Simulation summary

orthorhombic CaFeSi2 (Cmcm), pressure: 2.5 GPa by PBEsol -> cell length a 4.112 Å, unit cell dimension b 16.34 Å, c-axis lattice parameter 3.863 Å, volumetric mass density 3.892 g/cc, average nearest-neighbor distance 2.437 Å, minimum first-shell coordination distance d_min of Fe 2.241 Å
triclinic C18H4F4N4S4 (P-1), pressure: 1 GPa by HSE06+D3 -> cell length a 4.227 Å, unit cell dimension b 6.456 Å, c-axis lattice parameter 15.06 Å, volumetric mass density 2.010 g/cc, average nearest-neighbor distance 1.317 Å, minimum first-shell coordination distance d_min of H 1.079 Å; vs lab value: C18H4F4N4S4 (P-1): a = 3.855, b = 6.64, c = 16.61 Å (single crystal, single-crystal X-ray diffraction, on the paper's own axes)
trigonal SrCaCu2As2 (P-3m1) by r2SCAN -> cell length a 4.207 Å, c-axis lattice parameter 8.254 Å, volumetric mass density 5.312 g/cc, average nearest-neighbor distance 2.678 Å
cubic NiAuCuIn (F-43m) by r2SCAN -> cell length a 6.181 Å, volumetric mass density 12.21 g/cc, average nearest-neighbor distance 2.677 Å
alpha-krypton difluoride, pressure: 1 GPa by HSE06+D3 -> cell length a 4.116 Å, c-axis lattice parameter 6.501 Å, volumetric mass density 3.672 g/cc, average nearest-neighbor distance 1.876 Å, minimum first-shell coordination distance d_min of Kr 1.876 Å, longest Kr–X distance (X = first-shell neighbor) 1.876 Å; vs lab value: KrF2 (I4/mmm) at ambient pressure: a = 4.179, c = 6.489 Å (single crystal, 148 K, single-crystal X-ray diffraction); KrF2 (tetragonal) at ambient pressure: density = 3.24 g/cm³ (298 K)
L-Mg2NF by r2SCAN -> cell length a 4.161 Å, c-axis lattice parameter 10.04 Å, volumetric mass density 3.118 g/cc, average nearest-neighbor distance 2.114 Å; vs lab value: a = 4.186, c = 10.042 Å (tetragonal, powder X-ray diffraction), density = 3.07 g/cm³ (tetragonal, X-ray density, powder X-ray diffraction)
rhombohedral SnPb4Se5 (R-3m), -2.4% [1-100] uniaxial strain by r2SCAN -> cell length a 4.276 Å, c-axis lattice parameter 53.75 Å, volumetric mass density 7.744 g/cc, average nearest-neighbor distance 3.046 Å, minimum first-shell coordination distance d_min of Sn 3.003 Å, longest Sn–X distance (X = first-shell neighbor) 3.024 Å
La3YBiSb3 (Amm2) by r2SCAN -> cell length a 4.598 Å, unit cell dimension b 13.00 Å, c-axis lattice parameter 9.189 Å, volumetric mass density 6.529 g/cc, average nearest-neighbor distance 3.214 Å